At the DFT-PBEsol level, HfSnO4 [P2/c] shows a formation energy from the elements of -2.7 eV per atom.
At the DFT-PBE level, ScSn3Ge4 [Pm-3m] shows a formation energy from the elements of 0.0 eV per atom.
At the DFT (LDA) level, Ge2SbScS5 [P3m1] (remark: doubtful: it includes the strain energy of another functional's geometry) shows a formation energy from the elements of -0.8 eV per atom.
According to DFT-r2SCAN, SrPd2AsGe [I4mm] has a formation energy from the elements of -0.8 eV per atom.
At the PBE+D3(BJ) level, WReS2Te2 [P-6m2] shows a formation energy from the elements of -0.2 eV per atom.
According to DFT-r2SCAN, HfP2S6 [Fdd2] (remark: doubtful: it includes the strain energy of another functional's geometry) has a formation energy from the elements of -0.8 eV per atom.
According to rVV10, Sn3Si [P3m1] has a formation energy from the elements of 0.1 eV per atom.
At the PET-OMat-S (machine-learned potential) level, TiTaNbN3 [Imm2] shows a formation energy from the elements of -1.2 eV per atom.
At the DFT-r2SCAN level, Mg3Zn2Cd3Te8 [Pm] shows a formation energy from the elements of -0.7 eV per atom.
At the PBE+D4 level, Au2BiSbS4 [Cc] (remark: doubtful: it includes the strain energy of another functional's geometry) shows a formation energy from the elements of -0.1 eV per atom.
According to DFT (LDA), TaW2B6 [P6/mmm] (remark: doubtful: it includes the strain energy of another functional's geometry) has a formation energy from the elements of -0.3 eV per atom.
According to PW91, Zn8S7Se [P3m1] (remark: doubtful: it includes the strain energy of another functional's geometry) has a formation energy from the elements of -0.8 eV per atom.
According to PET-OMat-S+D3(BJ) (machine-learned potential), Ga3AlAs4 [Pc] has a formation energy from the elements of -0.3 eV per atom.
At the LAK level, HfTi3Si4 [Pmn21] (Pmn21 ordering, 20% unlike pairs) (remark: doubtful: it includes the strain energy of another functional's geometry) shows a formation energy from the elements of -0.7 eV per atom.
According to DFT-PBE, PbLiOF [P4/nmm] has a formation energy from the elements of -1.7 eV per atom.
According to DFT-PBE, Li4SrSe2Br2 [P4/mmm] has a formation energy from the elements of -1.5 eV per atom.
At the AM05 level, Bi3P [Cm] shows a formation energy from the elements of 0.1 eV per atom.
At the DFT-PBEsol level, CoAlNi [P3m1] shows a formation energy from the elements of -0.1 eV per atom.
According to DFT-PBE, ZnTiWO6 [Cm] (remark: doubtful: it includes the strain energy of another functional's geometry) has a formation energy from the elements of -2.3 eV per atom.
At the SCAN level, LiIr [P-6m2] shows a formation energy from the elements of -0.3 eV per atom.
According to MACE-MPA-0 (machine-learned potential), Ag3In2Sn [P4/mmm] has a formation energy from the elements of 0.0 eV per atom.
According to SevenNet-0 (machine-learned potential), MoWRh3Co3 [P-4m2] has a formation energy from the elements of -0.1 eV per atom.
According to DFT-PBE, GaBi [Pm-3m] has a formation energy from the elements of 0.1 eV per atom.
According to DFT-PBE, AgCuSn2 [P3m1] has a formation energy from the elements of 0.0 eV per atom.
At the DFT-PBEsol level, PtPdSi2 [P21/m] shows a formation energy from the elements of -0.7 eV per atom.
According to DFT-r2SCAN, HfZrRe2Si2 [Amm2] (remark: doubtful: it includes the strain energy of another functional's geometry) has a formation energy from the elements of -0.8 eV per atom.
According to PET-OMat-S (machine-learned potential), L12 FePd3 has a formation energy from the elements of -0.1 eV per atom. Measurements on it find a formation enthalpy of -63.99 kJ/mol (high-temperature direct synthesis calorimetry).
At the DFT-PBE level, Pt3Pd5Ge8 [Pm] shows a formation energy from the elements of -0.5 eV per atom.
According to PET-MAD-S 1.6 (machine-learned potential), BaSrSn6 [Fm-3m] has a formation energy from the elements of -0.4 eV per atom.
At the DFT-PBEsol level, L12-ordered CuAu3 shows a formation energy from the elements of 0.0 eV per atom. Measurements on CuAu3 (phase not stated) find a formation enthalpy of -16.1 kJ/mol (298 K).
At the PET-OMat-S (machine-learned potential) level, HgMnSSe [Cm] (remark: doubtful) shows a formation energy from the elements of -0.3 eV per atom.
At the PET-OMat-S (machine-learned potential) level, Mn2IrPd [P4/mmm] (remark: not the ground state) shows a formation energy from the elements of -0.2 eV per atom.